According to DFT (PBEsol), VTa3Si4 (vanadium tantalum silicide) (Pmmm, #47) has a density of states within about 0.2 eV of the Fermi energy of 0.478 states/eV per atom.
At the PET-OMat-S (machine-learned potential) level, ordered Zr0.5Ti0.5Ge0.5Si1.5 (C2, #5) shows a bulk modulus of 121 GPa.
At the DFT (PBEsol) level, Hf4W (P-3m1) (at 0.5 GPa) shows a calculated VBM–CBM gap of 0.00 eV.
According to MACE-MPA-0 (machine-learned potential), Mg4VN4 (P-43m) has an atomic volume of 12.3 Å³/atom.
According to DFT (PBE), TaAg (Cmmm) (on the lattice of WAg) has a density of states within about 0.2 eV of the Fermi energy of 0.674 states/eV per atom and a mean Fermi velocity ⟨v_F⟩ of 5.852 10⁵ m/s.
At the PET-OMAD-S (machine-learned potential) level, C3Hf4N (Cmmm, #65) shows a bulk modulus of 240 GPa.
According to WC, cubic CNb has a bulk modulus of 321 GPa. As measured, it has a bulk modulus of 320 GPa (298 K, isothermal).
According to r2SCAN meta-GGA, α-TiO (C2/m) (+2% biaxial strain in the (001) plane) has a lattice parameter a of 9.506 angstrom, a b of 4.219 angstrom, a c-axis lattice parameter of 5.763 angstrom, a density ρ of 4.814 g/cm3, an avg. NN distance r_NN of 2.059 angstrom and a shortest O–neighbor distance in the first coordination shell of 1.981 angstrom. Experiment gives TiO (C2/m) a = 9.342 Å (polycrystal, powder XRD, on the paper's own axes). Experiment gives unstrained TiO (α, monoclinic, C2/m) a density of 4.93 g/cm³ (theoretical density).
According to MACE-MPA-0 (machine-learned potential), ordered Sn0.75Si0.25O2 (R-3, #148) ((0001) in-plane biaxial strain of -1%) has an atomic volume of 10.2 Å³/atom.
According to DFT (PBE), 2H-AlP has an atomic volume of 20.9 Å³/atom.
According to DFT (PBEsol), intermetallic CoPd (P-6m2, #187) (uniaxial strain ε = -1.2% along [11-20]) has a magnetic moment of 1.11 μB per atom. Measurements on unstrained CoPd (alloy, Fm-3m) find a saturation moment per atom of 1.165 μB (magnetic induction).
According to DFT (PBEsol), L12 Ir3V has a density of states within about 0.2 eV of the Fermi energy of 0.563 states/eV per atom, a mean Fermi velocity ⟨v_F⟩ of 4.672 10⁵ m/s, an orientationally averaged unscreened plasma frequency of 5.529 eV and a directionally averaged resistivity–mean free path product of 10.39 10⁻¹⁶ Ω m².
At the DFT (PBEsol) level, PdFe (R-3m) shows a magnetic moment of 1.58 μB per atom. Measurements on Fe0.5Pd0.5 (alloy, Fm-3m) find a saturation moment per atom of 1.604 μB.
At the r²SCAN+D3(BJ) level, ordered AlTe0.5Se0.5 (R3m, #160) shows a calculated minimum vertical band gap of 1.821 eV.
According to r2SCAN meta-GGA, α-Li3N ((0001) in-plane biaxial strain of +1%) has a reciprocal of the direction-averaged inverse hole effective mass of 1.419 mₑ, a strain energy per atom of 0.589 meV per atom and an avg. in-plane stress (+ = tension) of 1.735 GPa.
At the DFT (PBEsol) level, ordered In0.5Ga0.5Se (I222, #23) ((001) in-plane biaxial strain of -1%) (remark: doubtful: the gap is so narrow that the bands may be crossed or inverted) shows a calculated minimum vertical band gap of 0.047 eV.
At the PBE+D3(BJ) level, A-La2O3 (+2% strain along the [0001] axis, no transverse cell relaxation) shows a calculated minimum vertical band gap of 3.996 eV. Experiment gives La2O3 (C-form, Ia-3) an optical gap of 5.6 eV (film, onset of strong absorption, UV absorption edge).
At the MEAM (force field) level, B2 LiMg (under 6 GPa pressure) (remark: without LO-TO splitting) shows a highest phonon wavenumber at q = 0 (without LO–TO splitting) of 296 cm-1.
According to r2SCAN meta-GGA, ordered W0.5Mo0.5SSe (Pm, #6) has a reciprocal of the direction-averaged inverse hole effective mass of 0.774 mₑ.
At the r²SCAN+D3(BJ)-ATM level, a 2D form of GaSe (gallium selenide) (+3% in-plane uniaxial strain perpendicular to the shortest lattice vector, other dimensions fixed) shows a frequency of the lowest Γ-point optical mode (negative values denote imaginary frequencies) of 57.09 cm-1.
According to DFT (PBE), ordered CoCd0.5Zn0.5O2 (Cm, #8) (remark: not the ground state) has a density ρ of 5.684 g/cm3, an avg. NN distance r_NN of 2.002 angstrom, a lattice parameter a of 12.33 angstrom, a b of 3.321 angstrom, a c-axis lattice parameter of 5.784 angstrom and a ∠(a, c) of the conventional cell of 117.5 °.
At the vdW-DF-cx level, BGaN2 (P-6m2, #187) shows a reciprocal of the direction-averaged inverse hole effective mass of 0.546 mₑ.
According to GLLB-SC, Cs2NaYCl6 (cesium sodium yttrium chloride) (Fm-3m, #225) (under 1 GPa pressure) (remark: doubtful) has a reciprocal of the direction-averaged inverse hole effective mass of 1.945 mₑ.
At the HSEsol level, Li3TaO4 (lithium tantalum oxide) (Pmn2_1, #31) shows a calculated VBM–CBM gap of 6.72 eV. Experimentally, Li3TaO4 (alloy, Fm-3m) has a band gap of 4.65 eV.